Relaxed structures from a DFT study of Ru on Sb's site in Sb2S3 (Pnma)

They can include metastable forms and reference structures, such as a clean host or a free molecule. Learned potentials proposed many of the starting structures, and made any amorphous part.

A periodic cell (RuS36Sb23, charge +2, atomic moments summing to 0.8 μB), relaxed in r2SCAN+rVV10 with forces of up to 0.20 eV/Å left:
60
Lattice="0 0 -11.2231 0 -11.4668 0 -11.522 0 0" pbc="T T T"
Sb -4.006 -10.273 -11.191
Sb -0.102 -10.242 -11.179
Sb -9.747 -6.86 -10.623
Sb -6.023 -6.834 -10.352
Sb -2.361 -6.725 -10.449
S -5.654 -1.479 -10.185
S -9.542 -1.421 -10.215
S -1.84 -1.424 -10.142
S -5.883 -9.124 -9.429
S -9.971 -8.909 -9.206
S -1.749 -8.919 -9.078
Sb -11.429 -2.517 -8.963
Sb -3.749 -2.551 -8.877
Sb -7.604 -2.531 -8.943
S -0.229 -6.035 -8.829
S -7.84 -6.216 -8.626
S -4.012 -6.226 -8.592
Ru -0.134 -7.871 -7.721
S -11.396 -0.511 -7.366
S -7.6 -0.522 -7.416
S -3.752 -0.535 -7.351
Sb -7.897 -8.358 -7.281
Sb -3.803 -8.383 -7.206
S -9.411 -3.467 -6.563
S -5.685 -3.475 -6.626
S -1.805 -3.464 -6.646
S -9.999 -7.557 -6.109
S -1.763 -7.383 -6.107
S -5.87 -7.242 -5.886
Sb -9.526 -1.152 -5.746
Sb -5.606 -1.195 -5.662
Sb -1.793 -1.239 -5.571
Sb -3.655 -4.613 -4.969
Sb -11.363 -4.66 -4.87
Sb -7.507 -4.63 -4.866
S -7.774 -10.026 -4.517
S -3.944 -10.013 -4.547
S -0.104 -10.185 -4.402
S -11.434 -2.373 -3.903
S -3.737 -2.358 -3.934
Sb -5.873 -8.665 -3.661
S -7.445 -2.414 -3.678
Sb -9.754 -8.956 -3.272
Sb -1.967 -8.969 -3.283
S -1.795 -5.284 -3.172
S -9.51 -5.261 -3.127
S -5.571 -5.322 -3.144
Sb -5.771 -3.268 -1.795
S -9.65 -10.918 -1.686
S -2.073 -10.908 -1.677
Sb -9.515 -3.182 -1.664
S -5.819 -10.816 -1.639
Sb -1.789 -3.311 -1.603
S -0.113 -7.974 -0.967
S -7.851 -7.967 -0.879
S -3.909 -7.927 -0.858
S -7.614 -4.258 -0.376
S -11.378 -4.286 -0.342
S -3.476 -4.526 -0.194
Sb -7.696 -10.309 -0.004

A periodic cell (RuS36Sb23, charge +2, atomic moments summing to 2.4 μB), relaxed in r2SCAN+rVV10 with forces of up to 0.12 eV/Å left:
60
Lattice="0 0 -11.2231 0 -11.4668 0 -11.522 0 0" pbc="T T T"
Sb -3.936 -10.303 -11.204
Sb -0.022 -10.266 -11.206
Sb -9.578 -6.804 -10.5
Sb -2.061 -6.781 -10.485
Sb -5.816 -6.843 -10.382
S -9.614 -1.425 -10.194
S -5.767 -1.446 -10.191
S -1.927 -1.434 -10.192
S -5.782 -9.117 -9.374
S -9.865 -8.936 -9.165
S -1.709 -8.929 -9.165
Sb -7.691 -2.519 -8.915
Sb -3.836 -2.527 -8.912
Sb -0.004 -2.5 -8.932
S -0.017 -6.05 -8.758
S -7.725 -6.205 -8.632
S -3.86 -6.195 -8.635
Ru -0.022 -7.966 -7.683
S -11.511 -0.504 -7.368
S -7.678 -0.525 -7.37
S -3.831 -0.528 -7.375
Sb -7.786 -8.345 -7.291
Sb -3.777 -8.329 -7.287
S -1.903 -3.462 -6.652
S -9.576 -3.463 -6.64
S -5.745 -3.46 -6.643
S -9.901 -7.518 -6.113
S -1.663 -7.44 -6.147
S -5.763 -7.285 -5.912
Sb -9.602 -1.205 -5.644
Sb -5.745 -1.206 -5.633
Sb -1.898 -1.213 -5.647
Sb -11.492 -4.636 -4.892
Sb -7.657 -4.594 -4.926
Sb -3.806 -4.593 -4.918
S -7.7 -10.011 -4.514
S -3.866 -10.016 -4.533
S -0.018 -10.187 -4.369
S -11.511 -2.374 -3.901
S -7.65 -2.361 -3.874
S -3.838 -2.357 -3.882
Sb -5.782 -8.706 -3.573
Sb -9.665 -8.954 -3.25
Sb -1.895 -8.962 -3.275
S -9.579 -5.27 -3.158
S -5.731 -5.262 -3.158
S -1.893 -5.272 -3.156
S -9.583 -10.93 -1.674
S -1.982 -10.91 -1.668
S -5.763 -10.844 -1.675
Sb -5.731 -3.282 -1.625
Sb -1.887 -3.252 -1.637
Sb -9.576 -3.244 -1.643
S -0.013 -7.99 -0.948
S -7.751 -7.982 -0.842
S -3.823 -7.965 -0.823
S -11.485 -4.315 -0.353
S -3.769 -4.361 -0.318
S -7.674 -4.338 -0.325
Sb -7.611 -10.324 -0.011

A periodic cell (RuS36Sb23, charge +3), relaxed in r2SCAN+rVV10 with forces of up to 0.22 eV/Å left:
60
Lattice="0 0 -11.2231 0 -11.4668 0 -11.522 0 0" pbc="T T T"
Sb -6.889 -10.173 -11.212
Sb -2.934 -10.244 -11.105
Ru -10.61 -10.137 -11.108
Sb -1.126 -6.998 -10.456
Sb -8.824 -6.971 -10.45
Sb -4.988 -6.998 -10.425
S -6.537 -1.211 -10.256
S -10.484 -1.052 -10.35
S -2.69 -1.508 -10.249
S -8.98 -9.456 -9.678
S -0.901 -9.372 -9.6
S -5.204 -9.309 -9.436
Sb -8.525 -2.103 -8.969
Sb -0.72 -2.301 -8.946
Sb -4.595 -2.41 -8.792
S -10.709 -6.367 -8.701
S -7.093 -6.35 -8.674
S -3.057 -6.521 -8.649
S -4.534 -0.382 -7.333
S -0.773 -0.37 -7.31
S -8.443 -0.264 -7.307
Sb -10.762 -8.419 -7.154
Sb -7.005 -8.429 -7.152
Sb -3.079 -8.514 -7.11
S -2.703 -3.441 -6.856
S -6.532 -3.402 -6.815
S -10.317 -3.45 -6.741
S -5.032 -7.429 -5.927
S -1.157 -7.425 -5.866
S -8.897 -7.336 -5.837
Sb -2.67 -1.223 -5.717
Sb -10.358 -1.232 -5.579
Sb -6.563 -1.209 -5.603
Sb -8.451 -4.472 -5.089
Sb -4.617 -4.511 -4.95
Sb -0.735 -4.515 -4.948
S -7.019 -10.007 -4.379
S -10.779 -10.059 -4.336
S -3.101 -10.073 -4.306
S -8.399 -2.23 -3.906
S -4.68 -2.282 -3.816
S -0.67 -2.267 -3.839
S -6.495 -5.367 -3.294
S -10.333 -5.31 -3.309
S -2.648 -5.237 -3.266
Sb -1.178 -8.972 -3.067
Sb -5.079 -8.906 -3.15
Sb -8.915 -8.842 -3.126
Sb -6.443 -3.43 -1.752
Sb -10.307 -3.345 -1.729
Sb -2.62 -3.214 -1.726
S -5.113 -10.938 -1.617
S -0.955 -10.889 -1.415
S -8.993 -10.826 -1.43
S -6.925 -7.856 -1.003
S -3.115 -7.94 -0.961
S -10.681 -8.042 -0.88
S -4.512 -4.28 -0.39
S -0.695 -4.238 -0.403
S -8.47 -4.502 -0.276

A periodic cell (RuS36Sb23, charge +2, net moment 3 μB), relaxed in HSE06:
60
Lattice="0 0 -11.2231 0 -11.4668 0 -11.522 0 0" pbc="T T T"
Sb -5.719 -6.973 -10.591
Sb -9.531 -6.824 -10.457
Sb -1.907 -6.841 -10.42
S -5.815 -1.432 -10.166
S -9.642 -1.401 -10.148
S -1.981 -1.425 -10.145
S -9.817 -9.225 -9.807
S -1.643 -9.241 -9.793
S -5.761 -9.198 -9.534
Sb -7.728 -2.493 -8.909
Sb -3.889 -2.505 -8.904
Sb -0.038 -2.488 -8.918
S -7.743 -6.361 -8.756
S -3.742 -6.401 -8.739
S -11.499 -6.292 -8.724
S -7.708 -0.552 -7.33
S -3.882 -0.558 -7.332
S -0.034 -0.554 -7.324
Sb -3.81 -8.383 -7.168
Sb -11.492 -8.296 -7.178
Sb -7.684 -8.35 -7.202
S -9.616 -3.459 -6.581
S -5.785 -3.458 -6.575
S -1.953 -3.461 -6.587
S -5.744 -7.269 -6.051
S -1.896 -7.267 -5.914
S -9.58 -7.237 -5.92
Sb -9.64 -1.221 -5.62
Sb -5.799 -1.223 -5.608
Sb -1.958 -1.224 -5.622
Sb -3.847 -4.552 -4.844
Sb -7.709 -4.55 -4.844
Sb -0.014 -4.545 -4.831
S -11.513 -10.032 -4.569
S -7.709 -10.018 -4.467
S -3.791 -10.022 -4.481
S -0.026 -2.313 -3.856
S -7.689 -2.332 -3.841
S -3.881 -2.332 -3.845
Sb -9.624 -8.907 -3.358
Sb -1.879 -8.903 -3.368
Sb -5.749 -8.938 -3.199
S -5.776 -5.26 -3.113
S -9.625 -5.19 -3.103
S -1.926 -5.194 -3.104
S -5.737 -10.93 -1.725
S -9.84 -10.72 -1.575
S -1.649 -10.717 -1.566
Sb -5.766 -3.303 -1.588
Sb -9.608 -3.213 -1.578
Sb -1.928 -3.22 -1.572
S -11.497 -7.886 -1.146
S -7.64 -7.996 -1.007
S -3.841 -8.008 -1.001
S -7.717 -4.317 -0.29
S -3.812 -4.324 -0.289
S 0 -4.25 -0.293
Ru -11.487 -9.805 -0.187
Sb -7.691 -10.253 -0.013
Sb -3.75 -10.268 -0.02

A periodic cell (RuS36Sb23, charge +1, net moment 2 μB), relaxed in HSE06:
60
Lattice="0 0 -11.2231 0 -11.4668 0 -11.522 0 0" pbc="T T T"
Sb -3.752 -10.25 -11.209
Sb -1.866 -6.805 -10.585
Sb -5.708 -6.968 -10.52
Sb -9.567 -6.896 -10.477
S -5.808 -1.446 -10.153
S -9.646 -1.415 -10.147
S -1.971 -1.438 -10.14
S -9.82 -9.273 -9.763
S -1.659 -9.177 -9.801
S -5.749 -9.204 -9.514
Sb -7.727 -2.508 -8.911
Sb -3.88 -2.524 -8.898
Sb -0.038 -2.503 -8.9
S -7.734 -6.38 -8.769
S -3.77 -6.387 -8.759
S -11.495 -6.289 -8.773
S -7.704 -0.558 -7.338
S -3.873 -0.563 -7.346
S -0.031 -0.55 -7.337
Sb -11.507 -8.261 -7.198
Sb -7.694 -8.34 -7.188
Sb -3.822 -8.329 -7.209
S -5.777 -3.452 -6.582
S -1.945 -3.451 -6.589
S -9.623 -3.445 -6.583
S -5.759 -7.278 -6.011
S -9.586 -7.199 -5.968
S -1.903 -7.23 -5.93
Sb -9.628 -1.206 -5.614
Sb -5.795 -1.211 -5.617
Sb -1.949 -1.207 -5.631
Sb -3.845 -4.55 -4.836
Sb -7.697 -4.548 -4.85
Sb -0.003 -4.539 -4.838
S -3.777 -10.061 -4.461
S -11.502 -10.011 -4.545
S -7.708 -10.047 -4.462
S -7.697 -2.314 -3.874
S -3.871 -2.322 -3.854
S -0.022 -2.304 -3.862
Sb -9.604 -8.884 -3.285
Sb -1.869 -8.945 -3.316
Sb -5.751 -8.984 -3.221
S -9.613 -5.173 -3.109
S -5.78 -5.218 -3.114
S -1.924 -5.18 -3.099
S -5.729 -10.948 -1.712
S -9.831 -10.738 -1.59
Sb -9.601 -3.196 -1.577
Sb -5.775 -3.248 -1.584
Sb -1.929 -3.195 -1.581
S -1.648 -10.772 -1.531
S -0.011 -7.911 -1.065
S -7.647 -8.035 -1.007
S -3.832 -8.015 -1.003
S -7.708 -4.302 -0.304
S -3.841 -4.282 -0.317
S -11.517 -4.249 -0.314
Ru -11.512 -9.898 -0.109
Sb -7.724 -10.289 -0.039

A periodic cell (RuS36Sb23, net moment 1 μB), relaxed in HSE06 with forces of up to 0.11 eV/Å left:
60
Lattice="0 0 -11.2231 0 -11.4668 0 -11.522 0 0" pbc="T T T"
Sb -1.851 -6.851 -10.621
Sb -9.649 -6.846 -10.624
Sb -5.749 -6.953 -10.456
S -5.795 -1.454 -10.141
S -9.636 -1.434 -10.144
S -1.956 -1.449 -10.136
S -9.822 -9.199 -9.777
S -1.666 -9.194 -9.768
S -5.769 -9.193 -9.484
Sb -7.717 -2.525 -8.909
Sb -3.868 -2.534 -8.898
Sb -0.027 -2.511 -8.884
S -7.723 -6.352 -8.77
S -3.793 -6.368 -8.767
S -11.504 -6.271 -8.81
S -7.702 -0.56 -7.354
S -3.862 -0.563 -7.353
S -0.016 -0.545 -7.346
Sb -7.683 -8.282 -7.23
Sb -3.817 -8.298 -7.215
Sb -11.502 -8.221 -7.217
S -9.615 -3.436 -6.583
S -5.774 -3.439 -6.588
S -1.924 -3.435 -6.59
S -5.744 -7.29 -5.972
S -9.589 -7.174 -5.965
S -1.897 -7.177 -5.981
Sb -9.621 -1.186 -5.623
Sb -5.785 -1.194 -5.625
Sb -1.947 -1.19 -5.621
Sb -11.519 -4.532 -4.844
Sb -7.685 -4.548 -4.844
Sb -3.838 -4.548 -4.84
S -3.785 -10.08 -4.455
S -0.009 -10.003 -4.531
S -7.734 -10.08 -4.442
S -7.69 -2.305 -3.881
S -3.852 -2.301 -3.887
S -0.012 -2.295 -3.865
Sb -9.632 -8.933 -3.252
Sb -1.905 -8.932 -3.258
Sb -5.765 -9.024 -3.218
S -9.599 -5.159 -3.104
S -5.759 -5.179 -3.114
S -1.925 -5.162 -3.103
S -5.737 -10.962 -1.691
S -9.849 -10.787 -1.558
Sb -9.585 -3.17 -1.588
Sb -5.752 -3.195 -1.578
Sb -1.919 -3.176 -1.58
S -1.672 -10.781 -1.548
S -7.666 -8.047 -1.02
S -3.839 -8.037 -1
S -11.515 -7.912 -1.01
S -7.668 -4.258 -0.329
S -3.831 -4.264 -0.324
S -11.508 -4.238 -0.332
Sb -7.772 -10.271 -0.005
Sb -3.731 -10.272 -0.004
Ru -11.509 -9.956 -0.044

A periodic cell (RuS36Sb23, charge -1), relaxed in HSE06:
60
Lattice="0 0 -11.2231 0 -11.4668 0 -11.522 0 0" pbc="T T T"
Sb -7.833 -10.286 -11.206
Sb -3.695 -10.288 -11.205
Sb -9.655 -6.872 -10.656
Sb -1.855 -6.873 -10.647
Sb -5.752 -6.959 -10.442
S -5.788 -1.476 -10.124
S -1.952 -1.466 -10.128
S -9.628 -1.45 -10.137
S -9.811 -9.199 -9.78
S -1.698 -9.191 -9.769
S -5.766 -9.149 -9.406
Sb -7.711 -2.553 -8.905
Sb -3.867 -2.561 -8.892
Sb -0.024 -2.529 -8.88
S -11.509 -6.263 -8.838
S -7.748 -6.316 -8.776
S -3.773 -6.327 -8.77
S -7.7 -0.577 -7.358
S -3.853 -0.58 -7.355
Sb -7.686 -8.253 -7.257
S -0.011 -0.556 -7.349
Sb -3.819 -8.267 -7.247
Sb -11.507 -8.198 -7.25
S -9.612 -3.445 -6.577
S -5.769 -3.442 -6.591
S -1.916 -3.442 -6.584
S -5.748 -7.276 -5.981
S -9.603 -7.159 -5.97
S -1.89 -7.164 -5.982
Sb -9.613 -1.188 -5.623
Sb -5.778 -1.196 -5.62
Sb -1.942 -1.19 -5.618
Sb -7.683 -4.559 -4.844
Sb -3.83 -4.559 -4.841
Sb -11.516 -4.543 -4.847
S -7.752 -10.099 -4.472
S -3.779 -10.099 -4.482
S -0.013 -10.036 -4.504
S -7.684 -2.308 -3.889
S -3.849 -2.303 -3.897
S -0.006 -2.301 -3.865
Sb -5.768 -9.092 -3.209
Sb -9.63 -8.977 -3.233
Sb -1.915 -8.976 -3.236
S -9.591 -5.154 -3.101
S -5.754 -5.17 -3.111
S -1.925 -5.155 -3.1
S -5.743 -11.009 -1.713
Sb -9.579 -3.154 -1.592
Sb -5.748 -3.175 -1.582
Sb -1.916 -3.16 -1.582
S -9.819 -10.806 -1.534
S -1.71 -10.803 -1.529
S -7.643 -8.06 -1.002
S -3.873 -8.054 -0.989
S -11.521 -7.947 -1.001
S -3.83 -4.256 -0.336
S -11.505 -4.228 -0.345
S -7.66 -4.25 -0.341
Ru 0 -9.984 -0.038

A periodic cell (RuS36Sb23, charge -2, net moment 1 μB), relaxed in HSE06:
60
Lattice="0 0 -11.2231 0 -11.4668 0 -11.522 0 0" pbc="T T T"
Sb -3.468 -10.322 -11.215
Sb -1.683 -6.958 -10.702
Sb -9.517 -6.916 -10.655
S -10.504 -0.864 -10.598
Sb -5.595 -6.997 -10.442
S -2.24 -1.489 -10.074
S -5.86 -1.494 -10.034
S -1.507 -9.311 -9.831
S -9.63 -9.214 -9.784
S -5.649 -9.195 -9.421
Sb -0.123 -2.302 -9.075
S -11.414 -6.314 -8.862
Sb -7.779 -2.552 -8.89
S -3.638 -6.407 -8.784
S -7.616 -6.325 -8.797
Sb -4.024 -2.663 -8.834
Sb -7.568 -8.285 -7.306
Sb -11.394 -8.233 -7.254
S -3.96 -0.668 -7.261
S -7.77 -0.623 -7.274
S -0.112 -0.523 -7.265
Sb -3.71 -8.314 -7.232
S -9.689 -3.498 -6.468
S -1.999 -3.503 -6.486
S -5.862 -3.497 -6.441
S -5.635 -7.3 -6.007
S -9.497 -7.155 -6.022
S -1.785 -7.184 -5.994
Sb -9.723 -1.212 -5.601
Sb -2.055 -1.24 -5.569
Sb -5.878 -1.238 -5.505
Sb -3.975 -4.58 -4.771
Sb -0.124 -4.563 -4.76
Sb -7.857 -4.561 -4.749
S -7.64 -10.024 -4.554
S -3.672 -10.115 -4.466
S -11.406 -9.978 -4.52
S -7.776 -2.325 -3.764
S -3.925 -2.336 -3.791
S -0.097 -2.328 -3.764
Sb -9.493 -8.889 -3.293
Sb -5.662 -9.091 -3.237
Sb -1.786 -8.981 -3.208
S -9.7 -5.156 -2.993
S -5.845 -5.204 -3.003
S -2.017 -5.192 -3.005
S -5.687 -11.037 -1.777
S -9.6 -10.78 -1.691
S -1.526 -10.868 -1.571
Sb -9.736 -3.075 -1.558
Sb -5.843 -3.201 -1.524
Sb -2.012 -3.195 -1.518
S -11.402 -7.979 -1.055
S -7.506 -8.066 -1.031
S -3.744 -8.101 -1.017
S -7.785 -4.17 -0.267
S -0.067 -4.239 -0.277
S -3.92 -4.288 -0.241
Sb -7.651 -10.324 -0.086
Ru -11.283 -10.105 -0.107

A periodic cell (RuS36Sb23, charge -3), relaxed in HSE06 with forces of up to 0.10 eV/Å left:
60
Lattice="0 0 -11.2231 0 -11.4668 0 -11.522 0 0" pbc="T T T"
Sb -1.78 -6.958 -10.756
S -10.47 -0.789 -10.775
Sb -9.59 -6.901 -10.697
Sb -5.645 -7.029 -10.5
S -2.314 -1.456 -10.198
S -6.062 -1.535 -10.005
S -1.551 -9.315 -9.892
S -9.694 -9.212 -9.854
S -5.721 -9.205 -9.437
Sb -11.02 -2.37 -9.07
Sb -4.062 -2.605 -8.99
S -11.458 -6.321 -8.904
S -3.68 -6.424 -8.826
S -7.676 -6.345 -8.839
Sb -7.944 -2.807 -8.683
Sb -7.592 -8.292 -7.344
Sb -3.747 -8.319 -7.267
Sb -11.43 -8.219 -7.27
S -7.788 -0.735 -7.262
S -3.916 -0.664 -7.285
S -11.426 -0.602 -7.258
S -1.953 -3.557 -6.439
S -5.784 -3.543 -6.367
S -9.619 -3.519 -6.312
S -9.532 -7.146 -6.056
S -5.665 -7.29 -6.05
S -1.828 -7.171 -6.027
Sb -1.984 -1.278 -5.635
Sb -5.779 -1.276 -5.51
Sb -9.637 -1.192 -5.519
Sb -3.885 -4.558 -4.678
S -7.68 -9.994 -4.595
S -11.455 -9.928 -4.557
Sb -7.767 -4.583 -4.644
Sb -0.132 -4.578 -4.621
S -3.71 -10.096 -4.509
S -3.863 -2.281 -3.762
S -7.667 -2.345 -3.673
S -0.08 -2.316 -3.703
Sb -9.529 -8.824 -3.361
Sb -5.699 -9.097 -3.241
Sb -1.856 -8.951 -3.247
S -9.656 -5.16 -2.931
S -5.77 -5.18 -2.901
S -1.989 -5.137 -2.884
S -5.741 -11.062 -1.823
S -9.653 -10.725 -1.78
S -1.579 -10.855 -1.624
Sb -9.713 -3.032 -1.553
Sb -5.842 -3.148 -1.437
Sb -1.997 -3.058 -1.316
S -7.539 -8.064 -1.073
S -11.467 -7.942 -1.111
S -3.789 -8.105 -1.043
Ru -11.343 -10.081 -0.192
S -3.902 -4.29 -0.189
S -11.51 -4.201 -0.234
S -7.789 -4.151 -0.223
Sb -7.739 -10.337 -0.121
Sb -3.499 -10.397 -0.004

A periodic cell (RuS36Sb23, charge -2, net moment 1 μB), relaxed in HSE06:
60
Lattice="0 0 -11.2231 0 -11.4668 0 -11.522 0 0" pbc="T T T"
Sb -3.485 -10.373 -11.207
S -10.648 -0.791 -10.813
Sb -1.74 -6.965 -10.718
Sb -9.546 -6.901 -10.635
Sb -5.613 -7.022 -10.487
S -2.289 -1.508 -10.14
S -6.041 -1.524 -10.026
S -1.535 -9.326 -9.844
S -9.669 -9.21 -9.806
S -5.693 -9.21 -9.435
Sb -4.075 -2.638 -8.961
Sb -11.205 -2.282 -9.04
S -11.445 -6.318 -8.869
S -3.664 -6.419 -8.801
S -7.662 -6.345 -8.825
Sb -7.947 -2.674 -8.731
Sb -7.598 -8.302 -7.32
S -7.804 -0.661 -7.267
S -3.937 -0.675 -7.285
S -11.475 -0.531 -7.261
Sb -3.744 -8.319 -7.249
Sb -11.424 -8.227 -7.24
S -1.946 -3.531 -6.482
S -9.637 -3.493 -6.374
S -5.833 -3.527 -6.414
S -5.673 -7.29 -6.04
S -1.825 -7.181 -5.992
S -9.52 -7.148 -6.033
Sb -2.012 -1.269 -5.61
Sb -5.793 -1.262 -5.527
Sb -9.658 -1.191 -5.522
Sb -7.762 -4.574 -4.724
Sb -3.887 -4.575 -4.703
Sb -0.146 -4.568 -4.695
S -7.669 -9.991 -4.574
S -3.705 -10.109 -4.479
S -11.441 -9.939 -4.545
S -3.881 -2.287 -3.807
S -7.701 -2.359 -3.697
S -0.078 -2.323 -3.731
Sb -9.521 -8.824 -3.341
Sb -5.691 -9.072 -3.243
Sb -1.831 -8.949 -3.243
S -9.669 -5.205 -2.984
S -5.771 -5.199 -2.959
S -2.001 -5.137 -2.936
S -5.737 -11.04 -1.806
S -9.617 -10.734 -1.756
S -1.562 -10.851 -1.607
Sb -9.685 -3.144 -1.613
Sb -5.84 -3.191 -1.467
Sb -1.984 -3.09 -1.324
S -11.449 -7.952 -1.099
S -7.524 -8.053 -1.047
S -3.768 -8.109 -1.018
S -7.764 -4.211 -0.25
S -3.904 -4.308 -0.202
S -0.011 -4.219 -0.229
Sb -7.663 -10.33 -0.129
Ru -11.297 -10.094 -0.15

A periodic cell (RuS36Sb23, charge +3), relaxed in HSE06:
60
Lattice="0 0 -11.2231 0 -11.4668 0 -11.522 0 0" pbc="T T T"
Sb -3.054 -10.276 -11.114
Ru -10.76 -10.091 -11.147
Sb -9.002 -7.008 -10.464
Sb -5.171 -7.011 -10.514
Sb -1.281 -6.998 -10.501
S -6.578 -1.066 -10.396
S -10.382 -1.033 -10.293
S -2.407 -1.554 -10.163
S -9.13 -9.493 -9.751
S -1.105 -9.367 -9.662
S -5.447 -9.272 -9.546
Sb -8.372 -1.987 -9.044
Sb -0.469 -2.402 -8.948
S -10.911 -6.416 -8.776
S -3.301 -6.512 -8.733
S -7.306 -6.368 -8.742
Sb -4.256 -2.483 -8.714
S -4.333 -0.383 -7.432
S -0.554 -0.468 -7.279
S -8.187 -0.284 -7.26
Sb -11.01 -8.406 -7.153
Sb -7.256 -8.375 -7.158
Sb -3.345 -8.422 -7.178
S -2.582 -3.387 -6.988
S -10.053 -3.439 -6.653
S -6.272 -3.411 -6.671
S -5.28 -7.352 -5.971
S -1.41 -7.383 -5.957
S -9.166 -7.285 -5.894
Sb -2.5 -1.18 -5.852
Sb -6.43 -1.168 -5.621
Sb -10.21 -1.267 -5.465
Sb -8.211 -4.418 -5.172
Sb -4.388 -4.595 -4.763
Sb -0.486 -4.572 -4.759
S -7.256 -9.958 -4.466
S -11.034 -10.044 -4.391
S -3.31 -10.067 -4.321
S -8.149 -2.277 -3.919
S -0.494 -2.281 -3.88
S -4.483 -2.387 -3.596
Sb -9.135 -8.859 -3.196
Sb -5.297 -8.933 -3.2
S -6.18 -5.39 -3.202
S -10.149 -5.311 -3.245
Sb -1.4 -9.014 -3.107
S -2.345 -5.178 -3.097
Sb -6.042 -3.345 -1.835
S -5.382 -10.917 -1.7
Sb -10.074 -3.474 -1.562
Sb -2.347 -3.142 -1.574
S -9.183 -10.782 -1.465
S -1.112 -10.863 -1.429
S -3.345 -8.039 -0.954
S -7.19 -7.852 -1.029
S -10.82 -8.001 -0.814
S -4.216 -4.2 -0.359
S -0.49 -4.234 -0.27
Sb -7.093 -10.187 -0.069
S -8.49 -4.683 -0.092

A periodic cell (RuS36Sb23, charge +2, net moment 3 μB), relaxed in DD-RSH-CAM:
60
Lattice="0 0 -11.2231 0 -11.4668 0 -11.522 0 0" pbc="T T T"
Sb -5.72 -6.972 -10.586
Sb -9.533 -6.825 -10.462
Sb -1.906 -6.841 -10.424
S -9.643 -1.399 -10.152
S -5.816 -1.433 -10.17
S -1.982 -1.424 -10.148
S -9.821 -9.226 -9.808
S -1.64 -9.242 -9.793
S -5.759 -9.201 -9.53
Sb -7.729 -2.497 -8.91
Sb -3.89 -2.51 -8.905
Sb -0.039 -2.492 -8.921
S -7.744 -6.359 -8.755
S -3.74 -6.399 -8.735
S -11.499 -6.286 -8.723
S -7.708 -0.551 -7.331
S -3.882 -0.558 -7.333
S -0.034 -0.553 -7.326
Sb -7.682 -8.352 -7.2
Sb -3.811 -8.386 -7.164
Sb -11.491 -8.295 -7.176
S -9.616 -3.461 -6.581
S -5.785 -3.46 -6.575
S -1.953 -3.463 -6.587
S -5.744 -7.264 -6.048
S -1.896 -7.261 -5.909
S -9.578 -7.232 -5.916
Sb -9.64 -1.22 -5.619
Sb -5.799 -1.221 -5.606
Sb -1.958 -1.222 -5.621
Sb -7.708 -4.552 -4.845
Sb -3.847 -4.554 -4.845
Sb -0.014 -4.547 -4.833
S -11.513 -10.033 -4.577
S -7.709 -10.022 -4.471
S -3.792 -10.027 -4.486
S -0.026 -2.311 -3.855
S -7.689 -2.33 -3.84
S -3.882 -2.33 -3.844
Sb -9.624 -8.903 -3.36
Sb -1.879 -8.9 -3.371
Sb -5.748 -8.938 -3.198
S -5.776 -5.261 -3.112
S -9.625 -5.19 -3.101
S -1.925 -5.194 -3.102
S -5.736 -10.934 -1.725
S -9.846 -10.721 -1.576
S -1.645 -10.719 -1.567
Sb -5.765 -3.3 -1.588
Sb -9.607 -3.207 -1.578
Sb -1.927 -3.214 -1.571
S -11.498 -7.889 -1.145
S -7.64 -7.996 -1.008
S -3.841 -8.007 -1.003
S -7.717 -4.316 -0.287
S -3.81 -4.324 -0.286
S 0.001 -4.249 -0.291
Ru -11.489 -9.807 -0.188
Sb -7.695 -10.257 -0.011
Sb -3.749 -10.27 -0.018

A periodic cell (RuS36Sb23, charge +1, net moment 2 μB), relaxed in DD-RSH-CAM:
60
Lattice="0 0 -11.2231 0 -11.4668 0 -11.522 0 0" pbc="T T T"
Sb -3.752 -10.254 -11.206
Sb -1.866 -6.809 -10.585
Sb -5.709 -6.967 -10.518
Sb -9.566 -6.892 -10.481
S -9.647 -1.413 -10.151
S -5.81 -1.446 -10.158
S -1.973 -1.437 -10.144
S -9.821 -9.272 -9.764
S -1.659 -9.179 -9.797
S -5.749 -9.206 -9.51
Sb -7.728 -2.512 -8.913
Sb -3.881 -2.528 -8.9
Sb -0.039 -2.506 -8.902
S -7.733 -6.377 -8.765
S -3.768 -6.385 -8.757
S -11.496 -6.285 -8.771
S -7.705 -0.557 -7.341
S -3.874 -0.562 -7.348
S -0.031 -0.549 -7.339
Sb -11.506 -8.261 -7.194
Sb -7.692 -8.341 -7.185
Sb -3.823 -8.331 -7.205
S -5.777 -3.454 -6.582
S -1.945 -3.454 -6.589
S -9.622 -3.447 -6.584
S -5.758 -7.274 -6.005
S -9.584 -7.195 -5.961
S -1.904 -7.226 -5.925
Sb -9.628 -1.203 -5.613
Sb -5.795 -1.209 -5.616
Sb -1.95 -1.206 -5.63
Sb -7.697 -4.55 -4.851
Sb -3.845 -4.553 -4.837
Sb -0.003 -4.541 -4.839
S -11.503 -10.01 -4.552
S -3.779 -10.067 -4.467
S -7.709 -10.049 -4.468
S -7.697 -2.312 -3.873
S -3.871 -2.319 -3.854
S -0.022 -2.302 -3.861
Sb -9.605 -8.882 -3.288
Sb -1.872 -8.94 -3.322
Sb -5.752 -8.985 -3.221
S -9.612 -5.173 -3.107
S -5.779 -5.22 -3.112
S -1.924 -5.18 -3.097
S -5.73 -10.953 -1.714
S -9.832 -10.742 -1.594
Sb -9.6 -3.192 -1.576
Sb -5.773 -3.244 -1.583
Sb -1.929 -3.191 -1.58
S -1.645 -10.772 -1.533
S -0.009 -7.912 -1.068
S -7.647 -8.035 -1.008
S -3.833 -8.017 -1.004
S -7.708 -4.302 -0.3
S -3.839 -4.283 -0.313
S -11.516 -4.249 -0.311
Ru -11.511 -9.899 -0.111
Sb -7.724 -10.292 -0.037
